First-principles data

Task: estimate the PBEsol result for the (10-10) Zr2CN surface in R-3m, rhombohedral (d_slab = 5.7 Å).
Answer: mean distance to the nearest neighbour 2.095 Å, distance between the film's outermost nuclei 4.269 Å and shortest distance between two atoms 2.055 Å

Task: estimate the LDA result for Ga substituting for Sn (3-fold site) in Sn2Si3C2Ge3 in Cm (1 in 6).
Answer: substitution energy -0.5 eV

Q: What does AM05 give for AgInGe2O6 in R-3, rhombohedral (remark: doubtful)?
A: The hole mass (harmonic mean over directions) is 2.551 m_e.

Task: estimate the PBEsol result for rock-salt AgF.
Answer: lattice constant a 4.886 Å, density 7.223 g/cm³, mean distance to the nearest neighbour 2.443 Å and mean distance from Ag to its 6 nearest neighbours 2.443 Å
In the lab, AgF (Fm-3m) shows a = 4.92 Å (cF8) and a density of 7.076 g/cm³ (rock salt (B1)).

Q: What does LDA give for the (110) surface of LaH3 in Fm-3m (9.8 Å film)?
A: The ionization energy is 2.7 eV.

Task: estimate the PW91 result for Si2GeN4 in P1, triclinic (remark: doubtful: it includes the strain energy of another functional's geometry).
Answer: energy of mixing from Ge3N4 and Si3N4 in the P31c structure 6.382 meV/atom

Task: estimate the PBE result for the (10-11) CaAl2Si2-type BaCd2As2 surface in P-3m1, trigonal (d_slab = 3.5 Å).
Answer: ionization energy 3.9 eV

Task: estimate the PET-OMat-S (machine-learned potential) result for Cd2V2O7 in C2/m, monoclinic.
Answer: shear modulus (Hill average) 24.60 GPa, Young's modulus (Hill average) 67.00 GPa, Poisson's ratio (Hill average) 0.362, longitudinal speed of sound in a polycrystal 5.051 km/s, transverse speed of sound in a polycrystal 2.352 km/s and elastic Debye temperature 320.5 K

Q: What does PBEsol give for a neutral V_La center in LaCu2Ge2 in I4/mmm, tetragonal (calculated in a cell of 25 atoms)?
A: The density of states within about 0.4 eV of the Fermi level is 0.345 states/eV per atom.

Task: estimate the HSE06@PBE result for the (010) Pb3SSeTe surface in Imm2, orthorhombic (d_slab = 9.5 Å).
Answer: ionization energy 4.8 eV

Q: What does r2SCAN give for a (11-20)-cut slab of MnSb (around 8 angstroms thick, outermost manganese swapped out for platinum)?
A: The net magnetic moment is 0.8 μB/atom.

Task: estimate the PBE result for the (100) Fe2ZrSi2 surface in I4/mmm, tetragonal (d_slab = 7.6 Å) (remark: doubtful).
Answer: density of states within about 0.2 eV of the Fermi level 0.916 states/eV per atom

Task: estimate the PBEsol result for the (110) InTiF4 surface in P-43m, cubic (d_slab = 7.3 Å).
Answer: net magnetic moment 0.2 μB/atom

Task: estimate the PBE result for the (110) surface of IrSbS in Pmn21 (12.1 Å film).
Answer: electron affinity 4.5 eV

Task: estimate the MACE-MPA-0 (machine-learned potential) result for a neutral As vacancy (next to 1 Ga and 3 In) in InGa2Al2As5 in Cm (30-atom cell, from the pure elements).
Answer: formation energy 1.3 eV

Q: What does PET-OMAD-S+D3(BJ) (machine-learned potential) give for YBi2SbS6 in Cm?
A: The bulk modulus is 43 GPa.

Q: What does PBEsol give for Ta2NbC3 in P-3m1, trigonal?
A: The density of states within about 0.4 eV of the Fermi level is 0.318 states/eV per atom.

Q: What does PBE give for the (110) CdCu2 surface in I4/mmm, tetragonal (d_slab = 6.5 Å)?
A: The mean distance to the nearest neighbour is 2.569 Å, the distance between the film's outermost nuclei is 4.719 Å and the shortest distance between two atoms is 2.469 Å.

Task: estimate the PET-OMAD-S (machine-learned potential) result for a neutral Ge vacancy in MgGeTi2O6 in R3 (40-atom cell, from the pure elements).
Answer: formation energy -0.7 eV

Q: What does PET-OMat-S (machine-learned potential) give for a Ge_Sb center in Al4PAs2Sb in R3m, rhombohedral (substituted fraction x = 1/4)?
A: The substitution energy is 0.4 eV.

Task: estimate the PBEsol result for a neutral Si vacancy (next to 3 Mo, 5 Si and 2 W) in W2MoSi6 in Fmmm (27-atom cell, from the pure elements).
Answer: formation energy 3.0 eV

Task: estimate the PBE0@PBE result for a two-dimensional (2D) nanosheet of ordered W0.5Mo0.5Se2 in C2/m, monoclinic (2-layer stack).
Answer: calculated smallest direct gap 2.478 eV
Experimentally, bulk W0.5Mo0.5Se2 (alloy, P63/mmc) has a smallest direct gap of 1.6 eV (80 K, reflectance).

Task: estimate the Stillinger-Weber (force field) result for HgZn7Se4S4 in Pm.
Answer: volume 22 Å³/atom

Q: What does PBE give for a neutral Si vacancy (next to 5 Si and 5 Ta) in Ta3Ge2Si4 in C2 (27-atom cell)?
A: The mean outward shift of the defect site's first shell of neighbours is -0.016 Å and the largest shift of a host atom is 0.118 Å.